Benchmark for Mo4P3 (Pnma)

Volume. Experiment gives 14.33 Å³/atom (diffraction). Calculations give 14.36 Å³/atom with r2SCAN meta-GGA.

Band gap. Measurements give 0 eV (a metal, no gap). Calculations give 0.00 eV with r2SCAN meta-GGA.